Simulation summary

Q: What does r2SCAN+D3(BJ) give for triclinic ordered HfSe2I0.5Br1.5 (P1)?
A: The volume is 28.6 Å³ per atom.

Task: estimate the r2SCAN+rVV10 result for cubic SrLa2O4 (Fd-3m).
Answer: volume 19.4 Å³ per atom

Q: What does PBEsol+SOC give for orthorhombic BaNi3O4 (Cmmm)?
A: The density of states within about 0.2 eV of the Fermi level is 0.563 states/eV per atom, the largest spin moment on one atom is 0.963 μB and the largest orbital moment on one atom, in size is 0.084 μB.

Task: estimate the MACE-MPA-0 (machine-learned potential) result for LaRh2Zn4 (I4/mmm).
Answer: lowest optical phonon at the zone centre (negative if imaginary) 79.30 cm⁻¹

Task: estimate the DD-PBE0+SOC result for LiYI4 (C2/m).
Answer: calculated smallest direct gap 3.648 eV

Q: What does LDA give for trigonal SrMn2P2 (P-3m1)?
A: The magnetic moment is 0.51 μB per atom.

Q: What does HSEsol+SOC give for hexagonal Ta2PtAl3 (P6_3/mmc)?
A: The density of states within about 0.4 eV of the Fermi level is 0.298 states/eV per atom.

Measurements on MgH2 (P42/mnm) at ambient pressure find a volume of 10.27 Å³/atom (diffraction).
Task: estimate the LDA result for α-magnesium hydride (under 4.5 GPa pressure).
Answer: volume 9.0 Å³ per atom

Q: What does SevenNet-l3i5 (machine-learned potential) give for tetragonal VRh2Ni (P4/mmm)?
A: The elastic constant C44 is 122.0 GPa, the Poisson's ratio (Hill average) is 0.318, the longitudinal speed of sound in a polycrystal is 5.909 km/s, the transverse speed of sound in a polycrystal is 3.055 km/s and the elastic Debye temperature is 431.9 K.

Q: What does SevenNet-0 (machine-learned potential) give for hexagonal LuTaAs2 (P6_3/mmc)?
A: The shear modulus (Hill average) is 30.72 GPa, the Young's modulus (Hill average) is 84.60 GPa, the elastic constant C11 is 134.0 GPa, the elastic constant C12 is 91.58 GPa, the elastic constant C13 is 108.6 GPa and the elastic constant C33 is 161.4 GPa.

Q: What does r2SCAN give for tetragonal BaYF5 (P4/mmm)?
A: The calculated band gap is 7.38 eV.

Q: What does r2SCAN+rVV10 give for RbK2ReO4 (I-4) (+1.6% biaxial strain in the (001) plane)?
A: The energy relative to the unstrained cell is 2.453 meV/atom and the mean in-plane stress, positive in tension is 1.302 GPa.

Q: What does PET-OMAD-S (machine-learned potential) give for Ta2V2CN (P3m1)?
A: The volume is 11.9 Å³ per atom.

Q: What does PET-OMat-S (machine-learned potential) give for tetragonal ordered Ba0.5Ca0.5MoO4 (I-4)?
A: The shear modulus (Hill average) is 23.17 GPa, the Young's modulus (Hill average) is 61.71 GPa, the highest zone-centre vibration of the computed cell is 821.1 cm⁻¹, the energy of mixing from BaMoO4 and CaMoO4 in the I41/a structure is 32.52 meV/atom, the Poisson's ratio (Hill average) is 0.332 and the longitudinal speed of sound in a polycrystal is 4.547 km/s.

Q: What does PET-OMat-S (machine-learned potential) give for orthorhombic V2PtSi2 (Immm)?
A: The shear modulus (Hill average) is 73.73 GPa, the Young's modulus (Hill average) is 194.7 GPa, the Poisson's ratio (Hill average) is 0.320, the longitudinal speed of sound in a polycrystal is 5.759 km/s, the transverse speed of sound in a polycrystal is 2.963 km/s and the elastic Debye temperature is 410.2 K.

Task: estimate the vdW-DF-cx result for orthorhombic Mo2CoB2 (Immm).
Answer: density of states within about 0.2 eV of the Fermi level 0.540 states/eV per atom

Q: What does rVV10 give for Pb5S3Te2 (I-4m2)?
A: The calculated band gap is 0.15 eV.

Q: What does PBEsol give for monoclinic Mg6S5 (C2/m)?
A: The calculated smallest direct gap is 1.383 eV.

Q: What does r2SCAN+SOC give for monoclinic Ag2ZnSiS2Te2 (C2)?
A: The hole mass (harmonic mean over directions) is 0.858 m_e.

Q: What does HSE03+SOC give for GeSbSe3 (R3m) (on the lattice of GeSbTe3)?
A: The calculated band gap is 0.00 eV.

Q: What does MS-PBEl give for AuCN (P6mm)?
A: The calculated band gap is 0.92 eV.

Q: What does LDA (VWN) give for rhombohedral vanadium disulfide (VS2) (R-3m) (cell parameters taken from NbS2)?
A: The density of states within about 0.2 eV of the Fermi level is 0.623 states/eV per atom, the mean Fermi velocity is 1.858 10⁵ m/s, the spin polarisation near the Fermi level is 23.32 % and the largest spin moment on one atom is 0.791 μB.

Q: What does optB88-vdW give for tetragonal ordered Ga0.75Al0.25P (P-4m2) (cell parameters taken from Ga3AlAs4)?
A: The calculated band gap is 0.82 eV.

Q: What does r2SCAN+D4 give for K2NiF4-type dicalcium silicate (+1.6% [110] uniaxial strain) (remark: without LO-TO splitting)?
A: The highest zone-center phonon is 733 cm⁻¹.